Calculated properties

Compound  Symmetry  System  measured  Theory  Result
rhombohedral LiNbO<sub>3</sub>  R3c  Ru<sub>Li</sub> center, doped with 12.5% ruthenium  -  DFT-r2SCAN  lattice parameter along the a axis 5.099 Å; cell parameter along the c axis 14.07 Å; avg. dopant–NN distance (6 neighbors) 2.103 Å; volume change per atom 0.010 %
orthorhombic Ti<sub>6</sub>AuGa<sub>5</sub>  Immm  W<sub>Ti</sub> center (next to 2 Au, 6 Ga and 4 Ti), substituted fraction x = 1/18  -  DFT-r2SCAN  lattice parameter along the a axis 3.965 Å; b lattice parameter 7.971 Å; cell parameter along the c axis 11.83 Å; avg. dopant–NN distance (12 neighbors) 2.796 Å; volume change per atom -0.338 %
D024 TiPt<sub>3</sub>  P6<sub>3</sub>/mmc  Na<sub>Ti</sub> center (site 2 of 2), substituted fraction x = 1/8  -  DFT-r2SCAN  lattice parameter along the a axis 5.553 Å; cell parameter along the c axis 9.039 Å; avg. dopant–NN distance (12 neighbors) 2.800 Å; volume change per atom 0.080 %
monoclinic Sr<sub>2</sub>AuIn<sub>3</sub>  Cm  -  -  DFT-r2SCAN  lattice parameter along the a axis 11.61 Å; b lattice parameter 4.901 Å; cell parameter along the c axis 7.962 Å
rhombohedral Ge<sub>9</sub>C  R3m  Si<sub>Ge</sub> center (site 8 of 9), substituted fraction x = 1/36  -  DFT-r2SCAN  lattice parameter along the a axis 3.879 Å; cell parameter along the c axis 47.48 Å; ⟨d<sub>NN</sub>⟩ at the dopant site 1.886 Å; volume change per atom -0.445 %
monoclinic GaB<sub>2</sub>As<sub>2</sub>Sb  Cm  -  -  DFT-r2SCAN  lattice parameter along the a axis 6.395 Å; b lattice parameter 11.19 Å; cell parameter along the c axis 3.641 Å
FrKAg2Te2  P-3m1  Cl substituting for Te, 1 in 8  -  DFT-r2SCAN  lattice parameter along the a axis 4.865 Å; cell parameter along the c axis 10.39 Å; avg. dopant–NN distance (3 neighbors) 3.000 Å; volume change per atom 0.315 %
cubic Ta<sub>3</sub>Pt  Pm-3n  Cu<sub>Pt</sub> center, substituted fraction x = 1/8  -  DFT-r2SCAN  lattice parameter along the a axis 5.155 Å; avg. dopant–NN distance (12 neighbors) 2.844 Å; volume change per atom -0.489 %
orthorhombic YSn<sub>2</sub>  Fddd  -  -  DFT-PBEsol  lattice parameter along the a axis 5.839 Å; b lattice parameter 5.835 Å; cell parameter along the c axis 19.46 Å; density 6.537 g/cm^3; mean nearest-neighbour distance 2.985 Å; Sn–neighbour distance averaged over the 3 closest atoms 2.867 Å
tetragonal Au<sub>2</sub>Sn  I4/mmm  -  -  DFT-r2SCAN  lattice parameter along the a axis 3.795 Å; cell parameter along the c axis 8.372 Å; density 14.12 g/cm^3; mean nearest-neighbour distance 2.783 Å; minimum atomic pair distance r<sub>min</sub> 2.783 Å
stibnite Sb<sub>2</sub>S<sub>3</sub>  Pnma  vanadium replacing Sb (3-fold site), substituted fraction x = 1/16  -  r2SCAN+rVV10  lattice parameter along the a axis 11.58 Å; b lattice parameter 3.851 Å; cell parameter along the c axis 10.79 Å; avg. dopant–NN distance (3 neighbors) 2.472 Å; volume change per atom -2.550 %
monoclinic Fe<sub>5</sub>Co<sub>6</sub>In  C2/m  -  -  DFT-r2SCAN  lattice parameter along the a axis 7.086 Å; b lattice parameter 12.22 Å; cell parameter along the c axis 4.069 Å; density 8.598 g/cm^3; mean nearest-neighbour distance 2.435 Å; In–neighbour distance averaged over the 14 closest atoms 2.712 Å
chalcopyrite ZnSnP<sub>2</sub>  -  As<sub>Zn</sub> center, substituted fraction x = 1/8  -  DFT-r2SCAN  lattice parameter along the a axis 5.694 Å; cell parameter along the c axis 11.38 Å; avg. dopant–NN distance (4 neighbors) 2.531 Å; volume change per atom 2.179 %
tetragonal MgLa<sub>2</sub>CBi  P4/mmm  -  -  DFT-r2SCAN  lattice parameter along the a axis 5.343 Å; cell parameter along the c axis 4.465 Å
cubic Cr<sub>15</sub>Ge  Pm-3m  -  -  DFT-PBEsol  lattice parameter along the a axis 5.653 Å
Cr3Si-type Mo<sub>3</sub>Pt  -  As<sub>Pt</sub> center, substituted fraction x = 1/8  -  DFT-r2SCAN  lattice parameter along the a axis 4.979 Å; avg. dopant–NN distance (12 neighbors) 2.762 Å; volume change per atom -0.360 %
cubic InNiBi  F-43m  Pt<sub>Ni</sub> center, substituted fraction x = 1/8  -  DFT-r2SCAN  lattice parameter along the a axis 6.421 Å; avg. dopant–NN distance (8 neighbors) 2.840 Å; volume change per atom 1.621 %
orthorhombic Na<sub>2</sub>SnBr<sub>4</sub>  Cmmm  -  -  DFT-HSE06  lattice parameter along the a axis 8.522 Å; b lattice parameter 12.24 Å; cell parameter along the c axis 4.311 Å
trigonal Fe<sub>6</sub>Ga<sub>2</sub>B  P31m  Sn<sub>Ga</sub> center, substituted fraction x = 1/6  -  DFT-r2SCAN  lattice parameter along the a axis 6.481 Å; cell parameter along the c axis 2.937 Å; avg. dopant–NN distance (9 neighbors) 2.612 Å; volume change per atom 2.295 %
delafossite YCuO2  R-3m  Rh substituting for Cu, 14.3% Rh  -  DFT-HSE06  lattice parameter along the a axis 3.535 Å; cell parameter along the c axis 17.14 Å; avg. dopant–NN distance (2 neighbors) 1.909 Å; volume change per atom 0.808 %
trigonal Ca<sub>2</sub>CdO<sub>3</sub>  P-3m1  Cl<sub>O</sub> center (next to 3 Ca and 3 Cd), substituted fraction x = 1/12  -  DFT-r2SCAN  lattice parameter along the a axis 3.453 Å; cell parameter along the c axis 8.409 Å; avg. dopant–NN distance (6 neighbors) 2.643 Å; volume change per atom 6.360 %
tetragonal RuCoNi  I4mm  -  -  DFT-PBEsol  lattice parameter along the a axis 2.551 Å; cell parameter along the c axis 10.48 Å
hexagonal TiNi<sub>2</sub>  P6<sub>3</sub>/mmc  Co<sub>Ni</sub> center (site 1 of 2), substituted fraction x = 1/24  -  DFT-r2SCAN  lattice parameter along the a axis 4.695 Å; cell parameter along the c axis 7.678 Å; avg. dopant–NN distance (6 neighbors) 2.351 Å; volume change per atom -0.098 %
trigonal Hf<sub>3</sub>ZrS<sub>5</sub>Se<sub>3</sub>  P3m1  Bi<sub>Hf</sub> center (site 2 of 3), substituted fraction x = 1/9  -  r2SCAN+D3(BJ)  lattice parameter along the a axis 3.704 Å; cell parameter along the c axis 23.98 Å; avg. dopant–NN distance (6 neighbors) 2.724 Å; volume change per atom 1.190 %
monoclinic HfNb<sub>2</sub>TiO<sub>8</sub>  C2  -  -  DFT-r2SCAN  lattice parameter along the a axis 5.586 Å; b lattice parameter 10.05 Å; cell parameter along the c axis 5.583 Å
Nb5Ag  P2/m  -  -  DFT-r2SCAN  lattice parameter along the a axis 4.673 Å; b lattice parameter 3.377 Å; cell parameter along the c axis 7.156 Å; density 8.902 g/cm^3; mean nearest-neighbour distance 2.798 Å; Ag–neighbour distance averaged over the 14 closest atoms 3.049 Å
CuSnBi  F-43m  Al substituting for Sn, 1 in 8  -  DFT-r2SCAN  lattice parameter along the a axis 6.595 Å; avg. dopant–NN distance (4 neighbors) 2.709 Å; volume change per atom -1.465 %
monoclinic Rb<sub>3</sub>BAs<sub>2</sub>  C2/c  -  a = 9.772, b = 9.443, c = 9.649 Å (on the paper's own axes)  DFT-HSE06  lattice parameter along the a axis 9.874 Å; b lattice parameter 9.520 Å; cell parameter along the c axis 9.632 Å; conventional-cell β 110.6 deg
TiTa2NbCo8  Cm  Hf substituting for Ta (next to 12 Co, 3 Ta and 1 Ti), 1 in 6  -  DFT-r2SCAN  lattice parameter along the a axis 8.271 Å; b lattice parameter 4.776 Å; cell parameter along the c axis 8.257 Å; avg. dopant–NN distance (16 neighbors) 2.852 Å; volume change per atom 0.424 %
tetragonal Sr<sub>2</sub>CaCu<sub>2</sub>  P4/mbm  Cd<sub>Ca</sub> center, substituted fraction x = 1/6  -  DFT-r2SCAN  lattice parameter along the a axis 8.084 Å; cell parameter along the c axis 4.495 Å; avg. dopant–NN distance (4 neighbors) 3.325 Å; volume change per atom -2.171 %
orthorhombic WMoSe<sub>3</sub>Te  Pmm2  -  -  r2SCAN+rVV10  lattice parameter along the a axis 3.363 Å; b lattice parameter 13.47 Å; cell parameter along the c axis 5.816 Å
tetragonal HfTi<sub>4</sub>N<sub>5</sub>  I4/mmm  Zr<sub>Hf</sub> center, substituted fraction x = 1/5  -  DFT-r2SCAN  lattice parameter along the a axis 3.050 Å; cell parameter along the c axis 21.54 Å; avg. dopant–NN distance (6 neighbors) 2.201 Å; volume change per atom 0.202 %